{"compound": "AsSbSeTe2", "system": "nanosheet", "method": "GGA-PBE", "lattice constant a [Å]": 4.099, "mean distance to the nearest neighbour [Å]": 2.902, "height between the outermost atoms [Å]": 6.869, "shortest distance from Sb to its first shell of neighbours [Å]": 2.974, "longest distance from Sb to its first shell of neighbours [Å]": 3.001}
{"compound": "lonsdaleite (C)", "space_group": "P63/mmc", "system": "-4.5% biaxial strain in the (10-10) plane, other dimensions held", "experiment": "unstrained C (diamond, Fd-3m): smallest direct gap = 7.02 eV (single crystal, 295 K, type IIb, optical)", "method": "GW (G0W0@LDA)", "calculated smallest direct gap [eV]": 5.854}
{"compound": "trigonal WSn3Se3Te5", "space_group": "P3m1", "method": "rev-vdW-DF2", "volume [Å³/atom]": 27.3}
{"compound": "monoclinic ReSeTe", "space_group": "Pm", "method": "optB88-vdW", "density of states within about 0.4 eV of the Fermi level [states/eV per atom]": 0.501}
{"compound": "trigonal HgCdSe2", "space_group": "P3m1", "system": "at 1 GPa", "method": "Stillinger-Weber (force field)", "remark": "without LO-TO splitting", "top optical phonon [cm-1]": 253}
{"compound": "tetragonal Ba2BiTaO6", "space_group": "P4/mmm", "method": "r²SCAN", "lattice constant a [Å]": 4.289, "lattice constant c [Å]": 8.629, "density [g/cm³]": 7.956, "mean distance to the nearest neighbour [Å]": 2.255, "shortest distance from Bi to its first shell of neighbours [Å]": 2.145, "longest distance from Bi to its first shell of neighbours [Å]": 2.390}
{"compound": "TlGaSeTe", "space_group": "P-6m2", "method": "PBE+D3(BJ)", "lattice constant a [Å]": 4.097, "lattice constant c [Å]": 16.41, "density [g/cm³]": 6.693, "mean distance to the nearest neighbour [Å]": 2.687, "shortest distance from Se to its first shell of neighbours [Å]": 2.575, "longest distance from Se to its first shell of neighbours [Å]": 2.575}
{"compound": "tetragonal Cd2HfTiO6", "space_group": "I4/m", "method": "vdW-DF-cx", "mean electron mass [m_e]": 0.29}
{"compound": "orthorhombic GaCl2", "space_group": "Pnna", "system": "+3% biaxial strain in the (001) plane, other dimensions held", "method": "GGA-PBE", "hole mass (harmonic mean over directions) [m_e]": 2.131}
{"compound": "hexagonal ZrCl3", "space_group": "P6_3/mcm", "system": "-3.6% biaxial strain in the (10-10) plane, other dimensions held", "method": "rev-vdW-DF2", "remark": "doubtful: the average over energy may be far from the value at the Fermi level itself, and can even change the other way", "density of states within about 0.2 eV of the Fermi level [states/eV per atom]": 0.351}
{"compound": "hexagonal Ti4ZnSnN2", "space_group": "P-6m2", "method": "LDA", "density of states within about 0.2 eV of the Fermi level [states/eV per atom]": 0.559}
{"compound": "Cd2Sn2SSe3", "space_group": "R3m", "system": "+2% biaxial strain in the (10-10) plane, other dimensions held", "method": "LDA", "mean distance to the nearest neighbour [Å]": 2.818, "shortest distance from Cd to its first shell of neighbours [Å]": 2.723, "longest distance from Cd to its first shell of neighbours [Å]": 2.869}
{"compound": "rhombohedral MnBi2Te4", "space_group": "R-3m", "experiment": "a = 4.314, c = 40.741 Å", "method": "PBE+D3(BJ)", "remark": "not the ground state", "lattice constant a [Å]": 4.280, "lattice constant c [Å]": 40.42, "density [g/cm³]": 7.639, "mean distance to the nearest neighbour [Å]": 2.973, "shortest distance from Mn to its first shell of neighbours [Å]": 2.887, "longest distance from Mn to its first shell of neighbours [Å]": 2.887}
{"compound": "tetragonal InScAl2N4", "space_group": "P-42m", "method": "SevenNet-0 (machine-learned potential)", "lowest optical phonon at the zone centre (negative if imaginary) [cm⁻¹]": 165.9}
{"compound": "trigonal MgSiN2", "space_group": "P3m1", "method": "LDA", "volume [Å³/atom]": 10.7}
{"compound": "orthorhombic Hf2TiNbN4", "space_group": "Imma", "system": "Imma order with 62% unlike pairs", "method": "TPSS", "density of states within about 0.4 eV of the Fermi level [states/eV per atom]": 0.397}
{"compound": "tetragonal YSc2InN4", "space_group": "I-4m2", "system": "+1.5% biaxial strain in the (001) plane", "method": "r²SCAN", "remark": "doubtful", "mean electronic relative permittivity": 8.902, "long-wavelength refractive index (mean over directions)": 2.983}
{"compound": "trigonal CSi3", "space_group": "P3m1", "system": "+1% uniaxial strain along [0001], other dimensions held", "method": "GGA-PBE", "calculated band gap [eV]": 0.00}
{"compound": "rhombohedral BeGeP2", "space_group": "R3m", "system": "on the lattice of BeGeAs2", "method": "LDA", "calculated band gap [eV]": 0.00}
{"compound": "orthorhombic TiSiO4", "space_group": "Cmmm", "method": "HSE03", "calculated band gap [eV]": 2.40}
{"compound": "orthorhombic Pb2AsNbO6", "space_group": "Pmm2", "method": "SevenNet-l3i5 (machine-learned potential)", "volume [Å³/atom]": 16.2}
{"compound": "tetragonal Mo9PtCoCu", "space_group": "P4mm", "method": "GGA-PBE", "remark": "doubtful: it includes the strain energy of another functional's geometry", "energy of formation [eV/atom]": 0.12}
{"compound": "hexagonal VN", "space_group": "P6_3/mmc", "experiment": "VN (Fm-3m): volume = 8.82 Å³/atom (293 K, diffraction)", "method": "MS2", "volume [Å³/atom]": 8.6}
{"compound": "Pb2ZrTiO6", "space_group": "Pmm2", "system": "-4.5% uniaxial strain along [010]", "method": "GGA-PBEsol", "longest distance from Zr to its first shell of neighbours [Å]": 2.543, "mean transverse strain [%]": 2.617}
{"compound": "trigonal K2GeF6", "system": "-0.75% uniaxial strain along [0001]", "method": "r²SCAN", "remark": "doubtful", "hole mass (harmonic mean over directions) [m_e]": 6.330}
{"compound": "tetragonal MgLa2TiO6", "space_group": "P4/mmm", "method": "GGA-PBE", "remark": "doubtful: it includes the strain energy of another functional's geometry", "energy of formation [eV/atom]": -3.07}
{"compound": "cubic Sr2TiSnO6", "space_group": "Fm-3m", "system": "-2.4% uniaxial strain along [110]", "method": "B3LYP", "calculated smallest direct gap [eV]": 4.922}
{"compound": "orthorhombic SmFeAl", "space_group": "Amm2", "method": "GGA-PBE", "lattice constant a [Å]": 8.705, "lattice constant b [Å]": 5.463, "lattice constant c [Å]": 9.519}
{"compound": "LiSbF2Br2", "space_group": "P4mm", "method": "PBE+D3(BJ)", "density [g/cm³]": 4.627, "mean distance to the nearest neighbour [Å]": 2.447, "lattice constant a [Å]": 3.791, "lattice constant c [Å]": 8.153, "mean distance from the Li site to its 5 nearest neighbours [Å]": 2.706}
{"compound": "orthorhombic Al2SbPO8", "space_group": "P222", "method": "SevenNet-l3i5+D3(BJ) (machine-learned potential)", "volume [Å³/atom]": 14.8}
{"compound": "cubic perovskite CsPbBr3", "system": "+5.4% shear strain between [110] and [001]", "method": "PBE+D3", "remark": "without LO-TO splitting", "top optical phonon [cm-1]": 100}
{"compound": "hexagonal CaPd5", "space_group": "P6/mmm", "experiment": "a = 5.147, c = 4.224 Å (diffraction)", "method": "GGA-PBEsol", "density [g/cm³]": 9.063, "mean distance to the nearest neighbour [Å]": 2.708, "lattice constant a [Å]": 5.254, "lattice constant c [Å]": 4.385, "mean distance from the Pd site to its first shell of neighbours [Å]": 2.653}